tetragonal KHS (I4/m, tetragonal); HSE; calculated band gap: 4.37 eV
monoclinic SrCaS4 (strontium calcium sulfide) (P2/c, monoclinic); HSE; volume: 24.9 Å³ per atom
Ag10PtAu (Fmmm), +1.5% biaxial strain in the (100) plane; SOGGA; volume: 16.5 Å³ per atom
BaSrCa2O2Se2 (P3m1); TASK; hole mass (harmonic mean over directions): 1.565 m_e
monoclinic Zn2Pb2SeS3 (Pm, monoclinic); r²SCAN; hole mass (harmonic mean over directions): 0.741 m_e
TiAg2Sb (P4/mmm), on the lattice of TiCu2Sb; r²SCAN; calculated band gap: 0.00 eV
triclinic N (P-1, triclinic); DFT-LDA (remark: doubtful: the differences between the cells may be largely numerical noise or rounding; without LO-TO splitting); highest zone-center phonon frequency: 2461 cm⁻¹ [lab value: N2 (Pa-3): highest zone-centre phonon = 2328 cm⁻¹ (Raman)]
rhombohedral Cd2Zn3S2Se3 (R3m, rhombohedral); SOGGA; calculated band gap: 0.70 eV
rhombohedral Rb4SSe (R-3m, rhombohedral); GGA-PBEsol; mean electron effective mass: 0.32 electron masses
tetragonal intermetallic SrTiPt2Ga (I-4m2, tetragonal), biaxially strained by -1.5% in the (001) plane; GGA-PBEsol (remark: without LO-TO splitting); highest zone-center phonon frequency: 251 cm⁻¹
tetragonal AuMg2AlTe4 (gold magnesium aluminum telluride) (I-42m, tetragonal), at a pressure of 1.5 GPa; GGA-PBEsol; volume: 30.3 Å³ per atom
tetragonal Al3PSb2 (I-4m2, tetragonal), biaxially strained by -0.5% in the (110) plane; r²SCAN; lattice constant a: 4.202 Å; lattice constant c: 17.73 Å; density: 3.771 g/cm³; mean distance to the nearest neighbour: 2.541 Å; shortest distance from Al to its first shell of neighbours: 2.448 Å; longest distance from Al to its first shell of neighbours: 2.634 Å
cubic K2ZrRuO6 (potassium zirconium ruthenium oxide) (Fm-3m, cubic); GGA-PBEsol; volume: 12.6 Å³ per atom
monoclinic Cu2HgTiSSe3 (Cm, monoclinic); r²SCAN; calculated band gap: 0.31 eV
tetragonal intermetallic FeCoNi2 (P4/mmm, tetragonal); OFR2; density of states within about 0.2 eV of the Fermi level: 0.545 states/eV per atom; mean Fermi velocity: 4.053 10⁵ m/s; spin polarisation near the Fermi level: -44.55 %; largest spin moment on one atom: 2.789 μB
IrRuGe4 (P4/mmm); SCAN (remark: doubtful: it includes the strain energy of another functional's geometry); formation energy: -0.20 eV per atom